First-principles data

* Sr3Cu4As4 in P-3m1, trigonal, V_Cu^× (3-fold site), 33-atom host supercell: SOGGA electronic density of states near the Fermi level (within about 0.4 eV) 0.426 states/eV per atom
* TaPt12Al3 in P4/mmm, tetragonal, Pt_Al^× (site 2 of 2), 32-atom supercell, referenced to the pure elements: MS1 (remark: doubtful: it includes the strain energy of another functional's geometry) formation enthalpy 3.43 eV
* RhCo5Pt2 in I4/mmm, neutral Co vacancy (next to 6 Co, 4 Pt and 2 Rh), 32-atom cell, from the pure elements: MACE-MPA-0 (machine-learned potential) formation enthalpy 1.42 eV
* Ca3Hf2TaN6 in C2/m, (100) surface, 13.9 Å film: HSE06 calculated energy gap 0.00 eV
* LaZrN2 in R-3m, rhombohedral, Pb_Zr, site fraction 1/7: r2SCAN substitution energy 6.00 eV
* Sc3In2Al3N8 in P3m1, neutral N vacancy (next to 3 Al and 1 In), 48-atom cell: PBEsol net spin magnetic moment per cell 0.997 μ_B, largest single-site spin moment (m_max) 0.043 μ_B
* Ta3Pd in Pm-3n, cubic, C_i^×, 32-atom host supercell: r2SCAN max. displacement of host atoms 0.410 Å
* Zr2NbAu in P4/mmm, tetragonal: HSE03 calculated energy gap 0.00 eV
* MnPd4Pt in C2/m, monoclinic: PBEsol (remark: not the ground state) volume per atom 14.5 Å³/atom
* Y3C, (11-20) thin film, thickness ≈ 7 Å: SG4 calculated energy gap 0.00 eV
* stannite-type Cu2CdGeTe4, Mn_Cu, site fraction 1/8: r2SCAN unit-cell edge length a 6.222 Å, c lattice constant 12.09 Å, average distance from the dopant site to its 4 nearest neighbors 2.705 Å, ΔV/V (per-atom volumes) 2.031 %
* NbWCo6 in P-6m2, neutral C interstitial, 24-atom cell: r2SCAN electronic density of states near the Fermi level (within about 0.4 eV) 0.610 states/eV per atom, spin polarization near E_F -6.85 %, net spin magnetic moment per cell 7.483 μ_B, largest single-site spin moment (m_max) 0.686 μ_B
* CuGaSeTe in I2_12_12_1, orthorhombic: HSE06 volume per atom 24.8 Å³/atom
* Ta5Si3 in Fmmm, orthorhombic, Pb_Ta (11-fold site), site fraction 1/20: PBEsol electronic density of states near the Fermi level (within about 0.4 eV) 0.398 states/eV per atom
* CdZn3Se2Te2(11-20) surface in R3m, rhombohedral, film thickness 6.3 Å: r2SCAN surface energy 0.35 J/m²
* A15 W, Pt_W (12-fold site), site fraction 1/32: HSE06 electronic density of states near the Fermi level (within about 0.4 eV) 0.351 states/eV per atom
* MgAgBi(001) surface in P4/nmm, tetragonal, film thickness 6.9 Å: EV93 electronic density of states near the Fermi level (within about 0.2 eV) 0.340 states/eV per atom
* Ag3AuSn4Sb4 in P-43m: PBEsol calculated energy gap 0.00 eV
* RhPt2Cu5 in I4/mmm: GAM electronic density of states near the Fermi level (within about 0.4 eV) 0.830 states/eV per atom
* Sc3InN4(100) surface in Pmmn, orthorhombic, film thickness 8.0 Å: PET-OMat-S (machine-learned potential) surface energy 2.33 J/m²
* Heusler TiCo2Al, Cu_Ti, with 12.5% copper: HLE17 (remark: doubtful) electronic density of states near the Fermi level (within about 0.4 eV) 0.503 states/eV per atom, spin polarization near E_F 33.23 %, net spin magnetic moment per cell 9.581 μ_B, largest single-site spin moment (m_max) 1.050 μ_B
* pyrite-type MgO2(110) surface, film thickness 3.4 Å: r2SCAN surface energy 1.55 J/m²
* In2SnSiO6 in P31m, trigonal: BLYP formation energy per atom -1.61 eV/atom
* SrPt4Ga2 in P4_2/mnm, tetragonal: optB88-vdW electronic density of states near the Fermi level (within about 0.4 eV) 0.379 states/eV per atom
* Ta2Co3Si in P6_3/mmc, hexagonal: PBEsol volume per atom 12.4 Å³/atom
* Y2C electride(11-20) surface in R-3m, rhombohedral, film thickness 7.1 Å: HSE06 workfunction 2.79 eV; vs experimental value: Y2C (R-3m): work function 2.9 eV (polycrystal, photoelectron spectroscopy)
* In2GaAs2Sb in P-3m1, (10-10) surface, 13.6 Å film: PBEsol electronic density of states near the Fermi level (within about 0.2 eV) 0.541 states/eV per atom
* BaScAuSe3 in P21/m, (010) surface, 10.2 Å film: r²SCAN+SOC calculated energy gap 1.23 eV
* LaZnSi(11-20) surface in P6_3/mmc, hexagonal, film thickness 4.2 Å: r²SCAN+rVV10 electronic density of states near the Fermi level (within about 0.2 eV) 0.987 states/eV per atom
* Ba6Zn2HgIn3 in Immm, orthorhombic: HSE06 formation energy per atom -0.37 eV/atom
* Ca3PtZn3 in P-1, triclinic: BEEF-vdW electronic density of states near the Fermi level (within about 0.4 eV) 0.607 states/eV per atom
* NiO2 in R-3m, rhombohedral, 2D sheet, 1-layer: HSE12 electron effective mass 0.82 m0